DFT results

| formula | space group | system | experiment | method | V/N [Å³ per atom] |
|---|---|---|---|---|---|
| SeTe$_2$ | P1 | ε$_{biax}$ = +0.5% in the (001) plane | - | r2SCAN+D3(BJ) | 32.0 |
| InGaSe$_2$Te | Cm | - | - | rVV10 | 29.2 |
| tricopper arsenide (Cu$_3$As) | Pm-3m | - | Cu3As (P-3c1): volume = 13.48 Å³/atom (diffraction) | SOGGA11 | 25.2 |
| MoCo | Pmma | - | - | MACE-MPA-0 (machine-learned potential) | 12.9 |
| ordered Mg$_{0.75}$Zn$_{0.25}$O | P-6m2 | P = 6 GPa | - | LAK | 10.8 |
| SrZn2InSi | C2 | - | - | DFT-HSE06 | 21.7 |
| ordered Si$_{1.5}$Ge$_{0.5}$C | I-4m2 | ε$_{biax}$ = +3% in the (100) plane | - | PET-MAD-S 1.6 (machine-learned potential) | 13.6 |
| FrCs$_3$Br$_4$ | Cmmm | - | - | DFT-HSE06 | 50.4 |
| calcium fluoride (CaF$_2$) | Pnnm | - | CaF2 (Fm-3m): volume = 13.59 Å³/atom (298 K, diffraction) | DFT-r2SCAN | 16.0 |
| Hg$_6$S$_2$Te$_3$Se | P1 | - | - | HISS | 30.2 |
| rock-salt yttrium antimonide | Fm-3m | - | volume = 29.28 Å³/atom (diffraction) | LAK | 31.1 |
| In$_3$SbS$_2$ | Immm | P = 0.5 GPa | - | DFT-r2SCAN | 24.3 |